r2SCAN+SOC run on NiAs-type CuSn, -3% uniaxial deformation along [0001] finished: cell volume per atom = 18 Å^3/atom; vs expt.: unstrained CuSn (P63/mmc): volume = 19.33 Å³/atom (diffraction)
LDA run on ordered W₀.₅Mo₀.₅S₁.₅Se₀.₅ (P3m1) (remark: doubtful: it includes the strain energy of another functional's geometry) finished: E_form = -1.0 eV atom⁻¹
PET-MAD-S 1.6 (machine-learned potential) run on CdHg₄InSr₂ (R-3m), uniaxial strain ∥ [1-100]: +1.6%, transverse dimensions constant finished: ΔE vs. the undeformed cell = 1.018 meV/atom, uniaxial stress σ (positive in tension) = 0.727 GPa
GGA-PBE run on Mn₄P₈Si (I4₁/a) finished: maximum local spin moment = 1.200 Bohr magnetons